Calculations on HfWN2 in P-6m2 with PET-OMAD-S (machine-learned potential) yield a cell volume per atom of 12.4 Å³/atom.
Calculations on ZnSiO3 in C2/m with rigid-ion Morse (force field) (remark: doubtful: it relaxed to a cell whose proportions differ from the given one's by over 8%) yield a cell volume per atom of 10.8 Å³/atom. Experimentally, ZnSiO3 (C2/c) has a volume of 11.05 Å³/atom (diffraction).
With r²SCAN, we obtain for WTiS4 in No. 74 a cell volume per atom of 18.7 Å³/atom.
Calculations on ordered Hf0.5Zr0.5Se2 in No. 166 with GGA-PBEsol yield a cell volume per atom of 21.1 Å³/atom.